Computed values

[Boltzmann equation in r2SCAN+U] MoO2H [Pmn21, orthorhombic], temperature: 300 (remark: without scattering by spins): r2SCAN+U direction-averaged lattice thermal conductivity κL at 300 K = 36.3 W/m-K, κ_lat along the lowest-conductivity axis (T = 300 K, BTE, r²SCAN+U) = 34.38 W/m-K, ratio of κph along the most conductive direction to that along the least conductive (300 K, Boltzmann equation, r²SCAN+U) = 1.12
[anisotropic Eliashberg theory in r2SCAN] Zr5C4N [R-3m, rhombohedral]: anisotropic Migdal–Eliashberg critical temperature Tc (r²SCAN, SOC-corrected where applicable) = 0.4 K
[r²SCAN] TiHf2O6 [P42/mnm, tetragonal]: modulus of elasticity in shear = 112 GPa, modulus of elasticity = 289 GPa
[r²SCAN] Pb2In5Ca [P4/mmm, tetragonal], (001) slab: E_vac − EF = 3.7 eV
[r²SCAN] zinc-blende InSb [F-43m]: average volume per atom = 35 Å^3/atom [lab value: volume 34.12 Å³/atom (diffraction)]
[r²SCAN] Pt2IrLaSi [P4mm, tetragonal]: modulus of elasticity in shear = 67 GPa, modulus of elasticity = 177 GPa
[r²SCAN] WTaC2 [P-6m2, hexagonal]: average volume per atom = 11 Å^3/atom
[r²SCAN] Al4B6O15 [R3, rhombohedral]: total magnetic moment per atom = 0.0 μB per atom
[r2SCAN+rVV10] gallium selenide [P-6m2, hexagonal], (10-17) slab (remark: perhaps lowered by a distortion): γ_surf = 0.7 J/m^2
[HSE] VBiK2O6 [P212121, orthorhombic]: calculated Eg = 2.8 eV
[r²SCAN] PdTe [R3m]: total magnetic moment per atom = 0.0 μB per atom
[Boltzmann equation in PET-MAD, on a structure that the potential relaxed and DFT didn't] zircon-type yttrium arsenate, temperature: 300: off-diagonal share of the lattice thermal conductivity at 300 K in an MLIP-based BTE calculation = 2.78 %, τ_4ph⁻¹/τ_tot⁻¹ for heat-carrying phonons at T = 300 K (machine-learned potential, Boltzmann equation) = 6.0 %, mean free path above which phonons carry half of the heat at 300 K (Boltzmann transport, machine-learned potential) = 36.1 nm, 300 K lattice thermal conductivity (LTC) along a from the Peierls–Boltzmann equation using a machine-learned potential = 10.71 W/m-K, lattice thermal conductivity along the b axis at 300 K from the Boltzmann transport equation with a machine-learning potential = 10.71 W/m-K, c-axis κ_lat at 300 K from Boltzmann transport with a machine-learned force field = 20.03 W/m-K
[r²SCAN] Fe3ReV6 [R-3m, rhombohedral], (10-11) slab: E_vac − EF = 3.8 eV
[r2SCAN+rVV10] Sn2TlBr5 [P21/c, monoclinic], (010) slab: γ_surf = 0.2 J/m^2
[r²SCAN] Mn2NiGa2B2 [P2/m]: total magnetic moment per atom = 0.0 μB per atom
[r²SCAN] Cs2Se2S [Pmc21, orthorhombic]: ρ = 4.04 g/cm³, signed distance to the hull of all other phases (positive above) = 0 meV/atom, atomization energy per atom = 2.87 eV atom⁻¹
[r2SCAN+rVV10] CdBa2AsP [Cmc21, orthorhombic]: ρ = 5.24 g/cm³, signed distance to the hull of all other phases (positive above) = -3 meV/atom, atomization energy per atom = 3.61 eV atom⁻¹
[r²SCAN] NbS [P-6m2], (21-31) surface: γ_surf = 1.1 J/m^2
[PBEsol, with HSE06's band energies] PdNa2H4 [I4/mmm, tetragonal], carriers: electrons: HSE06 electron DOS effective mass = 0.59 m₀
[r2SCAN+DMFT at 600 K with a fixed double counting] antiperovskite tetramanganese nitride [Pm-3m, cubic]: relative resistivity variation (assumed scattering rate 1/τ → 0.1/τ) = 0.00 %, DMFT power factor in the paramagnetic state at 600 K = 0.0 μW/(cm K²), κel (DMFT, PM phase, T = 600 K) = 6.7 W/m-K
[r2SCAN+rVV10] InPbBa2O6 [C2/m, monoclinic]: ρ = 7.57 g/cm³, signed distance to the hull of all other phases (positive above) = 71 meV/atom, atomization energy per atom = 4.76 eV atom⁻¹, N(EF) = 0.48 per eV per atom
[r2SCAN+rVV10] InSbS3 [Pnma, orthorhombic] (remark: with a line 69% as strong at 52 cm⁻¹): Raman shift of the strongest line above 50 cm⁻¹ = 288 cm^-1
[HSE] SrBa3O4 [R3m, rhombohedral]: total magnetic moment per atom = 0.0 μB per atom
[r²SCAN] BaCuOSe [P4/nmm], no spin: average volume per atom = 22 Å^3/atom
[G₀W₀@r2SCAN, before the exciton] PbAg3Li3Br8 [R3m, rhombohedral]: calculated fundamental gap from G0W0 without electron–hole interaction = 3.79 eV
[HSE] BeMgC [P4/nmm, tetragonal]: calculated minimum direct band gap = 2.62 eV
[r²SCAN] manganese silicon nitride [Pna21, orthorhombic], (110) slab (remark: may be polar): γ_surf = 2.0 J/m^2
[r²SCAN] HfNb2Sn [P42/mmc]: modulus of elasticity in shear = 41 GPa, modulus of elasticity = 111 GPa
[r²SCAN] AuLiGe2Cl6 [R-3, rhombohedral], (10-11) slab: IP = 7.0 eV
[r2SCAN, for the best-conducting or the mean polarisation] Nd2Ca2O3N [R-3m, rhombohedral]: threshold energy for interband transitions to give ε″ = 1 (most conductive or averaged polarisation) = 1.60 eV, energy of the lowest-lying plasmon mode for the most conducting or the mean polarization = 2.26 eV
[r²SCAN] Ra2SiO4 [Pnma, orthorhombic], (001) slab: γ_surf = 0.6 J/m^2
[r²SCAN] LiNi4H5 [I4/m]: total magnetic moment per atom = 0.0 μB per atom